tetragonal Sr₂BiTaO₆ (P4/mmm, No. 123) / r2SCAN / cell volume per atom: 15.3 Å3/atom
orthorhombic TiNbSi₄ (F222, No. 22), uniaxial [100] strain of +1.6% / SevenNet-l3i5 (machine-learned potential) / cell volume per atom: 14.6 Å3/atom
orthorhombic CdBe₄STe₄ (Imm2, No. 44) / PBEsol / cell volume per atom: 22.4 Å3/atom
high quartz (silicon dioxide), (101̄0) in-plane biaxial strain of +3% / BKS (force field) / cell volume per atom: 14.1 Å3/atom [measured: unstrained SiO2 (P6222): volume = 13.23 Å³/atom (diffraction)]
tetragonal BaSn₂P₂ (I4/mmm, No. 139) / PET-MAD-S 1.6 (machine-learned potential) / cell volume per atom: 29.0 Å3/atom
cubic ordered Mg₀.₇₅Zn₀.₂₅O (Pm3̄m, No. 221), uniaxial [111] strain of +1.2% / LDA+U / cell volume per atom: 9.2 Å3/atom
RuCoPtSi6 (Imm2), -0.75% biaxial strain in the (100) plane / PBE / cell volume per atom: 14.4 Å3/atom
Pt2HgTe3 (P-3m1) / r2SCAN / cell volume per atom: 25.4 Å3/atom
NiAs-type molybdenum mononitride / PBE / cell volume per atom: 10.2 Å3/atom [measured: MoN (P63mc): volume = 10.01 Å³/atom (diffraction)]
tetragonal Sc₂PI₃ (P4/mmm, No. 123) / BLYP / cell volume per atom: 32.0 Å3/atom
monoclinic ordered Mg₀.₂₅Zn₀.₇₅O (Cm, No. 8) / r2SCAN / cell volume per atom: 11.8 Å3/atom
NaBSe2 (Cm), at 5 GPa / PBEsol / cell volume per atom: 19.2 Å3/atom
tetragonal MgCdZn₂O₄ (P4mm, No. 99) / LDA / cell volume per atom: 10.3 Å3/atom
monoclinic CoNiGeSi (P2₁/m, No. 11) / PBEsol / cell volume per atom: 12.3 Å3/atom
ZrTiO4 (Cmmm), +0.8% biaxial strain in the (100) plane / PET-MAD-S 1.6 (machine-learned potential) / cell volume per atom: 11.8 Å3/atom
HfTiN2 (P4/mmm) / MACE-MPA-0 (machine-learned potential) / cell volume per atom: 10.8 Å3/atom
cubic MoSTe (F4̄3m, No. 216) / CHGNet 0.3.0 (machine-learned potential) / cell volume per atom: 22.4 Å3/atom
MgY2GeS6 (P-6m2), at 4 GPa / LDA / cell volume per atom: 21.2 Å3/atom
FeB-type hafnium monosilicide (Pnma, No. 62), uniaxial [100] strain of -1% / PBE / cell volume per atom: 17.1 Å3/atom [measured: unstrained HfSi (Pnma): volume = 16.97 Å³/atom (diffraction)]
trigonal ScInAlN₃ (P3m1, No. 156) / r2SCAN / cell volume per atom: 10.8 Å3/atom
rhombohedral ordered Hf₀.₄Zr₀.₆O₂ (R3̄m, No. 166), at 6 GPa / PET-MAD-S 1.6+D3(BJ) (machine-learned potential) / cell volume per atom: 10.5 Å3/atom
8H-ZnS (P63mc), +1.2% biaxial strain in the (0001) plane / PET-OMat-S (machine-learned potential) / cell volume per atom: 20.6 Å3/atom [measured: unstrained ZnS (8-layer polytype, P63mc): volume = 19.71 Å³/atom (diffraction)]
trigonal MgZn₂O₃ (P3m1, No. 156), (0001) in-plane biaxial strain of -1.2% / rigid-ion Morse (force field) / cell volume per atom: 11.7 Å3/atom
tetragonal ordered Hf₀.₅Zr₀.₅N (P4/mmm, No. 123) / revPBE / cell volume per atom: 12.1 Å3/atom
tetragonal Ti₃Pt₃Ge₂Si (I4̄m2, No. 119), (001) in-plane biaxial strain of +1.5% / PET-OMAD-S (machine-learned potential) / cell volume per atom: 17.2 Å3/atom
HfSn3Te8 (P-3m1) / rev-vdW-DF2 / cell volume per atom: 32.5 Å3/atom
monoclinic GaB₃PSb₂As (Pm, No. 6) / LDA / cell volume per atom: 16.8 Å3/atom
triclinic Si₃GeN₄SeO (P1, No. 1), (100) in-plane biaxial strain of +0.75% / PBEsol / cell volume per atom: 13.2 Å3/atom
triclinic CuMnO₂ (P1̄, No. 2), uniaxial [001] strain of +3% / PBE / cell volume per atom: 11.9 Å3/atom [measured: unstrained CuMnO2 (C2/m): volume = 11.38 Å³/atom (diffraction)]
zinc-blende Si₀.₅Ge₀.₅, (110) in-plane biaxial strain of +1.6% / PBE / cell volume per atom: 22.6 Å3/atom
rhombohedral ordered Mg₀.₂₅Cd₀.₇₅S (R3m, No. 160), uniaxial [0001] strain of +1.6% / PBEsol / cell volume per atom: 24.4 Å3/atom
rhombohedral Na₃H₆TaO₇ (R3, No. 146), (0001) in-plane biaxial strain of +1.6% / PBE / cell volume per atom: 10.6 Å3/atom